MS-B86bl gives Sn2Zn3O5 [R3m] (remark: doubtful: it includes the strain energy of another functional's geometry) a formation energy of -1.00 eV per atom.
EAM (force field) gives TiTaW4 [Cmmm] a volume of 16.4 Å³ per atom.
DFT-PBEsol predicts that Ba3Sr3Se2Te4 [C2] has a longitudinal speed of sound in a polycrystal of 3.559 km/s, a transverse speed of sound in a polycrystal of 2.038 km/s and an elastic Debye temperature of 202.5 K.
PBEsol0 predicts that SiO2 [C2221] has a computed smallest direct gap of 8.235 eV. Experimentally, SiO2 (P42/mnm) has an optical gap of 8.75 eV (single crystal, 290 K, optical absorption threshold).
DFT-r2SCAN gives Hf2Mn3Ga [R-3m] (+0.5% biaxial strain in the (0001) plane) a lattice constant a of 4.902 Å, a lattice constant c of 12.45 Å, a density of 11.37 g/cm³, a mean distance to the nearest neighbour of 2.600 Å, a shortest distance from Hf to its first shell of neighbours of 2.866 Å and a longest distance from Hf to its first shell of neighbours of 3.066 Å.
PET-MAD-S 1.6 (machine-learned potential) predicts that NbAs [I41md] (remark: without LO-TO splitting) has a highest zone-center phonon frequency of 270 cm⁻¹. When it is measured, the highest zone-centre phonon is 268.2 cm⁻¹ (non-centrosymmetric body-centred tetragonal (NbAs type), single crystal, 300 K, polarized micro-Raman).
GFN1-xTB (tight binding) gives ordered Ga0.2Al0.8P [I-4] an elastic constant C44 of 47.32 GPa, a Poisson's ratio (Hill average) of 0.262, a Vickers hardness (empirical estimate) of 5.570 GPa, a longitudinal speed of sound in a polycrystal of 6.691 km/s, a transverse speed of sound in a polycrystal of 3.801 km/s and an elastic Debye temperature of 451.6 K.
DFT (LDA) gives KAgF6 [R-3m] (at 3 GPa) a volume of 12.4 Å³ per atom.
DFT-r2SCAN gives Zn7Se5Te2 [R3m] a volume of 24.4 Å³ per atom.
DFT-HSE06 predicts that L11 PtCu [R-3m] (remark: without LO-TO splitting) has a highest zone-center phonon frequency of 225 cm⁻¹.
r2SCAN+SOC gives hexagonal Sc3In [P63/mmc] a volume of 23.2 Å³ per atom. As measured, it has a volume of 23.13 Å³/atom (diffraction).
r2SCAN+D3(BJ) gives BiSb3Se4Te2 [Cm] a density of 6.464 g/cm³, a mean distance to the nearest neighbour of 2.885 Å, a lattice constant a of 19.97 Å, a lattice constant b of 4.136 Å, a lattice constant c of 7.177 Å and a β of the conventional cell of 96.88 °.